When InGaSeTe [P-3m1] (+2% biaxial strain in the (0001) plane) is calculated with PBE+D3(BJ), the strain normal to the (0001) plane is -1.256 %. We ran HSE06@PBE on β-Ge3N4 (biaxially strained by -0.5% in the (0001) plane) and found that its calculated band gap is 3.7 eV. We ran MACE-MPA-0 (machine-learned potential) on rhombohedral CdB2HfO6 [R-3, #148] (remark: without LO-TO splitting) and found that its highest zone-center phonon is 1167 cm-1. When hexagonal K10N3I [P-6m2, #187] is calculated with PET-OMAD-S (machine-learned potential) (remark: without LO-TO splitting), the highest zone-center phonon is 266 cm-1. When hexagonal SnMoS4 (tin molybdenum sulfide) [P-6m2, #187] is calculated with vdW-DF-C09, the lowest optical phonon at the zone centre (negative if imaginary) is 41.47 cm⁻¹. When B2 CoAl is calculated with GGA-PBE, the density of states within about 0.2 eV of the Fermi level is 0.421 states/eV per atom and the mean Fermi velocity is 3.203 10⁵ m/s. When Hg5Se4Te [I-4m2] is calculated with r²SCAN, the density is 7.793 g/cm³, the mean distance to the nearest neighbour is 2.703 Å, the lattice constant a is 4.450 Å, the lattice constant c is 31.13 Å and the mean distance from the Hg site to its 4 nearest neighbours is 2.716 Å. When orthorhombic MnO2 (manganese oxide) [Pnnm, #58] is calculated with GGA-PBEsol, the density of states within about 0.2 eV of the Fermi level is 0.240 states/eV per atom and the largest spin moment on one atom is 2.157 μB. Experimentally, MnO2 (P42/mnm) has an ordered moment of 2.34 μB (for Mn). We ran vdW-DF-cx on LaYAl2O6 [R32] (+2.4% uniaxial strain along [0001]) and found that its electron effective mass is 1.27 m_e. When Ba3CaBr8 [Pm-3m] is calculated with GGA-PBE, the calculated band gap is 3.9 eV. When monoclinic K2TaNbO6 (potassium tantalum niobium oxide) [Pm, #6] (ε_[001] = +4.5%, uniaxial) is calculated with GGA-PBEsol, the lattice constant a is 3.956 Å, the lattice constant b is 3.951 Å, the lattice constant c is 8.347 Å, the density is 5.703 g/cm³, the mean distance to the nearest neighbour is 2.088 Å and the shortest distance from O to its first shell of neighbours is 1.856 Å. When trigonal Au4V2O7 (gold vanadium oxide) [P-3m1, #164] is calculated with WC (remark: doubtful), the density of states within about 0.4 eV of the Fermi level is 0.344 states/eV per atom. When tetragonal Mn-Ag-Zn compound Mn3Ag2Zn5 [P4/mmm, #123] is calculated with MACE-MPA-0 (machine-learned potential), the shear modulus (Hill average) is 40.13 GPa, the Young's modulus (Hill average) is 105.0 GPa, the elastic constant C11 is 153.4 GPa, the elastic constant C12 is 42.43 GPa, the elastic constant C13 is 80.39 GPa and the elastic constant C33 is 107.0 GPa. We ran GGA-PBEsol on cubic Sc-Al compound ScAl [Fd-3m, #227] and found that its volume is 19 Å³/atom. We ran LDA on α-Al2O3 [R-3c, #167] (remark: doubtful: it includes the strain energy of another functional's geometry) and found that its formation energy is -3.4 eV/atom. Measurements on it find a formation enthalpy of -1675.7 kJ/mol (corundum, single crystal, 298.15 K, combustion calorimetry). We ran r²SCAN on YScSi2O7 [C2] (+3.6% biaxial strain in the (001) plane, other dimensions held) and found that its mean distance to the nearest neighbour is 1.752 Å, its shortest distance from Sc to its first shell of neighbours is 2.178 Å and its longest distance from Sc to its first shell of neighbours is 2.195 Å. We ran GGA-PBE on chalcopyrite MgSiN2 [I-42d, #122] and found that its static dielectric constant is 9. In experiments on MgSiN2 (Pna21), the static permittivity is 10 (powder). When cubic NaInFe4O8 (sodium indium iron oxide) [F-43m, #216] is calculated with MACE-MPA-0 (machine-learned potential) (remark: not the ground state), the lowest optical phonon at the zone centre (negative if imaginary) is 124.1 cm⁻¹. When cubic BaPbZr2O6 (barium lead zirconium oxide) [Fm-3m, #225] is calculated with GGA-PBEsol, the volume is 14 Å³/atom. When tetragonal LiCuH2 (lithium copper hydride) [P4/mmm, #123] is calculated with GGA-PBE, the volume is 7 Å³/atom. When KSn2AsBr2 [P-6m2] is calculated with rev-vdW-DF2, the formation energy is -0.9 eV/atom. We ran r²SCAN on AgInBi [Imm2] (-2% uniaxial strain along [010]) and found that its calculated band gap is 0.0 eV. When a sheet of HfSnTe4 (hafnium tin telluride) is calculated with HSE (remark: doubtful: this k-mesh is coarse for a metal), the work function is 5.5 eV. We ran r²SCAN on cubic PbNbO3 (lead niobium oxide) [Pm-3m, #221] and found that its formation energy is -2.2 eV/atom.